{"compound": "rhombohedral BN", "method": "r2SCAN+rVV10", "atomic volume [A^3/atom]": 8.8, "measured": "BN (F-43m): volume = 5.91 Å³/atom (diffraction)"}